TiSSe (C2/m) by PBE+D3(BJ) => density of states at the Fermi level 0.211 states/eV per atom, shear modulus (Hill average) 32.18 GPa, Young's modulus (Hill average) 77.35 GPa
MoGeSi (I4mm) by LDA (VWN) => density of states within about 0.2 eV of the Fermi level 0.134 states/eV per atom
CoCuSi$_2$ (Pmn2$_1$) by revTPSS (remark: doubtful: it includes the strain energy of another functional's geometry) => formation energy -0.3 eV/atom
LaZrNO2 (Pmma) by RPBE => calculated smallest direct gap 1.450 eV [expt.: LaZrNO2 (Pnma): band gap 2.8 eV]
hexagonal trisodium antimonide by PET-OMat-S (machine-learned potential) => bulk modulus 18 GPa
PdNiGe2 (Pmn21) by revPBE => calculated band gap 0.0 eV
ZrSiC$_2$ (P4/mmm) by SevenNet-l3i5 (machine-learned potential) (remark: doubtful: it relaxed to a cell whose proportions differ from the given one's by over 8%) => elastic constant C44 73.55 GPa, Poisson's ratio (Hill average) 0.254, longitudinal speed of sound in a polycrystal 8.483 km/s, transverse speed of sound in a polycrystal 4.872 km/s, elastic Debye temperature 711.8 K
PbZrO3 (Amm2), -2% biaxial strain in the (001) plane by PET-OMat-S (machine-learned potential) => energy relative to the unstrained cell 9.467 meV/atom, mean in-plane stress, positive in tension -5.058 GPa